Calculated properties

compound & space group & case & lab value & functional & remark & result \\
\hline
AlIn3O6 & R3 & - & - & SevenNet-0+D3(BJ) (machine-learned potential) & without LO-TO splitting & highest zone-center phonon 614 cm-1 \\
Al6Te7 & P21/m & - & - & PBEsol & - & formation energy -0.3 eV/atom \\
TaRu6N7 & R-3 & on the lattice of TaNb6N7 & - & r²SCAN & - & calculated band gap 0.0 eV \\
SnSi4C5 & P3m1 & -1.2% biaxial strain in the (0001) plane & - & PET-OMat-S (machine-learned potential) & - & volume 11 Å³/atom \\
monoclinic CdPtGe$_2$O$_4$ & Cm & - & - & PBE & doubtful: it includes the strain energy of another functional's geometry & formation energy -0.7 eV/atom \\
tetragonal ZrCuSi$_2$ & P4/nmm & ε$_{biax}$ = -2% in the (001) plane & - & AM05 & - & volume 15 Å³/atom \\
tetragonal lead zirconate & P4mm & ε$_{biax}$ = -2% in the (001) plane & unstrained PbZrO3 (Pbam): density = 8.3 g/cm³ & PBEsol & - & lattice constant a 4.035 Å; lattice constant c 4.370 Å; density 8.086 g/cm³; mean distance to the nearest neighbour 2.115 Å; shortest distance from Zr to its first shell of neighbours 1.965 Å; longest distance from Zr to its first shell of neighbours 2.404 Å \\
rhombohedral Ti$_6$NbN$_7$ & R-3m & under an applied pressure of 6 GPa & - & PET-OMat-S (machine-learned potential) & - & volume 10 Å³/atom \\
SrAl2ZrO6 & I-42m & - & - & MACE-MPA-0+D3(BJ) (machine-learned potential) & without LO-TO splitting & highest zone-center phonon 754 cm-1 \\
hexagonal ordered InSe$_{0.5}$S$_{0.5}$ & P-6m2 & ε$_{biax}$ = -1% in the (0001) plane & - & r²SCAN+rVV10 & - & calculated band gap 1.2 eV \\
orthorhombic Rh$_3$FeO$_6$ & Cmmm & - & - & r²SCAN & - & magnetic moment 0.4 μB/atom \\
rock-salt NaF & Fm-3m & at 9 GPa & NaF (NaCl structure, Fm-3m) at ambient pressure: band gap = 11.6 eV & HSE06 & - & calculated smallest direct gap 9.476 eV \\
Cd4 S1 Se1 Te2 & Pm, No. 6 & +2.4% (001) biaxial strain & - & Stillinger-Weber (force field) & - & volume 31 Å³/atom \\
defect chalcopyrite zinc gallium telluride & - & - & band gap = 1.35 eV (defect chalcopyrite, 298 K, structure assignment uncertain) & HSE06@PBE & - & calculated band gap 1.6 eV \\
rutile TiO2 & P42/mnm & +3% biaxial strain in the (110) plane, other dimensions held & - & PET-MAD-S 1.6 (machine-learned potential) & - & energy relative to the unstrained cell 33.09 meV/atom; mean in-plane stress, positive in tension 16.02 GPa \\
trigonal NbSiC$_2$ & P3m1 & - & - & PET-OMat-S (machine-learned potential) & - & volume 12 Å³/atom \\
orthorhombic ordered Mg$_{0.25}$Zn$_{0.75}$O & Amm2 & uniaxially strained by -2% along [100] & - & PET-OMAD-S (machine-learned potential) & - & energy relative to the unstrained cell 1.898 meV/atom; uniaxial stress, positive in tension -2.453 GPa \\
rhombohedral Mg$_4$Zn$_3$O$_7$ & R-3m & ordered R-3m structure with 43% unlike-atom pairs & - & PBE & - & hole mass (harmonic mean over directions) 1.133 m_e; energy relative to the R3m order -1.430 meV/atom \\
InAl2AsP2 & Cm & - & - & HSEsol & - & calculated band gap 2.1 eV \\
perovskite potassium magnesium fluoride & Pm-3m & - & volume = 12.70 Å³/atom (diffraction) & PBE+D4 & - & volume 13 Å³/atom \\
w-indium nitride & - & - & band gap = 0.7 eV (approximate) & HSE06 & - & calculated band gap 0.4 eV \\
rutile germanium dioxide & P4$_2$/mnm & uniaxial [100] strain of +1.6%, laterally clamped & - & PBEsol & - & hole mass (harmonic mean over directions) 1.370 m_e; energy relative to the unstrained cell 1.895 meV/atom; uniaxial stress, positive in tension 4.588 GPa \\
CoNi2Al3 & P4/mmm & +1% biaxial strain in the (001) plane & - & WC & - & density of states within about 0.4 eV of the Fermi level 0.485 states/eV per atom; spin polarisation near the Fermi level 5.90 %; largest spin moment on one atom 0.387 μB \\
tetragonal RuRhNiAl$_3$ & P4mm & - & - & PET-OMat-S (machine-learned potential) & without LO-TO splitting & highest zone-center phonon 373 cm-1 \\